Task: estimate the PET-OMat-S (machine-learned potential) result for ordered FeIn0.125Ga0.125Al0.75 (Fmmm).
Answer: bulk modulus 152 GPa

Task: estimate the DFT (r2SCAN) result for cubic Cr$_{12}$CoRu$_3$ intermetallic (Fm$\bar{3}$).
Answer: calculated energy band gap 0.0 eV

Q: What does hybrid DFT (HSE06) give for a Rh dopant on a W site (Rh$_{\mathrm{W}}$) in tetragonal WO$_3$ (P4/nmm) (on 1 of 8 sublattice sites) (remark: doubtful: the cell isn't fully relaxed)?
A: The calculated largest E$_g$ near the Fermi energy is 0.772 eV, the calculated E$_{LUMO}$ − E$_{HOMO}$ is 0.024 eV, the total spin magnetic moment of the cell is 3 μ_B and the highest spin magnetic moment among all atomic sites is 0.935 μ_B.
When undoped WO3 (P21/c) is measured, the band gap is 2.76 eV.

Q: What does r2SCAN+D3(BJ) give for the (001) surface of lacunar spinel V4GaSe8 (F-43m) (15.1 Å film)?
A: The net magnetic moment μ is 0.5 Bohr magnetons per atom.

Q: What does DFT (r2SCAN) give for a neutral Zr vacancy in ScZrRu2 (Fm-3m) (32-atom cell)?
A: The average outward relaxation of the first-neighbor shell around the defect is 0.030 Å and the max. displacement of host atoms is 0.099 Å.

Q: What does DFT-LDA give for tetragonal Cs$_2$ZnSnTe$_4$ (cesium zinc tin telluride) (I$\bar{4}$2m) (remark: doubtful: it includes the strain energy of another functional's geometry)?
A: The E$_{form}$ is -0.6 eV/atom.

Task: estimate the hybrid DFT (HSE06) result for a neutral vacant Pd site (Va$_{\mathrm{Pd}}$) (next to 12 Pd) in monoclinic TaPd$_7$ intermetallic (C2/m) (palladium-rich, 32 atoms/cell) (remark: doubtful: it includes the strain energy of another functional's geometry).
Answer: E$_f$ 1.5 eV

Q: What does r2SCAN+SOC give for the (010) surface of Sr2NiGe2 (C2/m) (6.4 Å film)?
A: The electron work function is 3.3 eV.

Task: estimate the LDA (VWN) result for WC-type NbN.
Answer: DOS within ~0.4 eV of E$_F$ 0.165 states/eV per atom

Task: estimate the r2SCAN+SOC result for monoclinic Sc$_2$Rh$_4$ZnGe (scandium rhodium zinc germanide) (C2/m) (remark: doubtful: the average over energy may be far from the value at the Fermi level itself, and can even change the other way).
Answer: DOS within ~0.4 eV of E$_F$ 0.238 states/eV per atom

Q: What does AM05 give for tetragonal PtMn intermetallic (P4/mmm)?
A: The DOS within ~0.4 eV of E$_F$ is 0.658 states/eV per atom and the highest spin magnetic moment among all atomic sites is 3.412 μ_B.
As measured, it has an ordered moment of 4.3 μB (for Mn, atomically ordered).

Task: estimate the DFT (r2SCAN) result for a neutral Zn vacancy (site 2 of 3) in MgAu6Zn5 (C2/m) (24-atom cell) (remark: doubtful).
Answer: DOS within ~0.4 eV of E$_F$ 0.236 states/eV per atom

Task: estimate the hybrid DFT (HSE06) result for tetragonal Ba$_2$MgS$_2$I$_2$ (I4/mmm).
Answer: Voigt–Reuss–Hill shear modulus 18.77 GPa, Young's modulus (Voigt–Reuss–Hill average) 47.14 GPa, stiffness matrix element C11 68.92 GPa, stiffness matrix element C12 27.97 GPa, stiffness matrix element C13 16.16 GPa and stiffness matrix element C33 43.04 GPa

Q: What does DFT-LDA give for the (110) facet of orthorhombic BaIrIn$_2$ intermetallic (Cmcm) (thickness t = 4.1 Å)?
A: The DOS within ~0.2 eV of E$_F$ is 0.484 states/eV per atom.

Task: estimate the SG4 result for Mg substituting for In (5-fold site) in CaAg2In2 (Fmmm) (1 in 12).
Answer: DOS within ~0.4 eV of E$_F$ 0.450 states/eV per atom

Task: estimate the DFT (r2SCAN) result for an As dopant on a Ge site (As$_{\mathrm{Ge}}$) in tetragonal TiVGe (titanium vanadium germanide) (P4/nmm) (on 1 of 8 sublattice sites).
Answer: DOS within ~0.4 eV of E$_F$ 0.541 states/eV per atom

Task: estimate the mBEEF result for the (001) surface of YAuSi (Pnma) (15.4 Å film).
Answer: DOS within ~0.2 eV of E$_F$ 0.508 states/eV per atom

Q: What does r2SCAN+D3(BJ)-ATM give for a neutral vacant Cu site (Va$_{\mathrm{Cu}}$) (12-fold site) in tetragonal Cu$_2$Ge (copper germanide) (P4/nmm) (24-site supercell)?
A: The DOS within ~0.4 eV of E$_F$ is 0.325 states/eV per atom.

Q: What does r2SCAN+D3(BJ) give for monoclinic SnNb$_2$O$_6$ (tin niobium oxide) (C2/c)?
A: The calculated energy band gap is 2.1 eV.
Experimentally, SnNb2O6 (C2/c) has an optical gap of 2.33 eV (roughly, with about 2.45 eV in most powders from a flux, at an unstated temperature, by diffuse reflectance).

Q: What does hybrid DFT (HSE06) give for cubic NH$_4$At (P$\bar{4}$3m)?
A: The calculated energy band gap is 3.2 eV.

Q: What does r2SCAN-L give for a P dopant on a Te site (P$_{\mathrm{Te}}$) (site 3 of 3) in trigonal Hf$_2$TiSe$_3$Te$_3$ (P3m1) (on 1 of 12 sublattice sites)?
A: The DOS within ~0.4 eV of E$_F$ is 0.211 states/eV per atom.

Q: What does DFT (r2SCAN) give for the (110) facet of tetragonal Sc$_4$PdGa$_3$ intermetallic (P4/mmm) (thickness t = 4.7 Å)?
A: The electron work function is 3.8 eV.

Task: estimate the DFT-LDA result for an In dopant on a Ga site (In$_{\mathrm{Ga}}$) (site 2 of 6) in trigonal Ga$_6$P$_5$Sb (P3m1) (on 1 of 24 sublattice sites).
Answer: calculated E$_{LUMO}$ − E$_{HOMO}$ 0.000 eV

Task: estimate the BEEF-vdW result for orthorhombic HfZr$_5$GaSb$_2$ (hafnium zirconium gallium antimonide) (Amm2).
Answer: DOS within ~0.4 eV of E$_F$ 0.486 states/eV per atom and enthalpy of mixing ΔH$_{mix}$ from the P$\bar{6}$2m end members Hf$_6$GaSb$_2$ and Zr$_6$GaSb$_2$ -13.99 meV atom⁻¹

Q: What does DFT (r2SCAN) give for Sc2Pt2Pd2ZnCd (P-4m2)?
A: The unit-cell parameter a is 4.207 Å, the length of lattice vector c is 7.417 Å, the crystal density is 11.01 g/cm3, the mean distance to the closest neighbouring atom is 2.777 Å and the mean interatomic distance between platinum and its 12 nearest neighbouring atoms is 2.862 Å.

Task: estimate the hybrid DFT (HSE06) result for tetragonal Hf$_4$Rh$_3$Zn intermetallic (I4/mmm).
Answer: calculated energy band gap 0.0 eV

Q: What does DFT (r2SCAN) give for stannite Cu$_2$CdGeTe$_4$?
A: The calculated largest E$_g$ near the Fermi energy is 0.424 eV and the calculated E$_{LUMO}$ − E$_{HOMO}$ is 0.114 eV.

Task: estimate the DFT (r2SCAN) result for a neutral vacant Li site (Va$_{\mathrm{Li}}$) in a sheet of LiH$_2$N (48-site supercell) (remark: doubtful).
Answer: electron work function 4.8 eV

Task: estimate the DFT-LDA result for As substituting for Ge in Ni5Al2Ge (C2/m) (1 in 4) (remark: doubtful: it includes the strain energy of another functional's geometry).
Answer: substitutional energy 0.3 eV

Q: What does DFT (r2SCAN) give for cubic Mn$_8$Co$_3$NiAl$_4$ intermetallic (P$\bar{4}$3m) (remark: doubtful: it includes the strain energy of another functional's geometry)?
A: The E$_{form}$ is -0.1 eV/atom.

Task: estimate the AM05 result for a neutral vacant Te site (Va$_{\mathrm{Te}}$) (next to 2 Hf and 1 Ti) in a sheet of Hf$_2$ZrTiTe$_8$ (hafnium zirconium titanium telluride) (36-site supercell).
Answer: electron work function 4.7 eV

Task: estimate the DFT (PBEsol) result for the (100) facet of tetragonal LaIr$_2$Al$_2$ intermetallic (P4/nmm) (thickness t = 10.7 Å).
Answer: surface energy per unit area 1.7 J/m2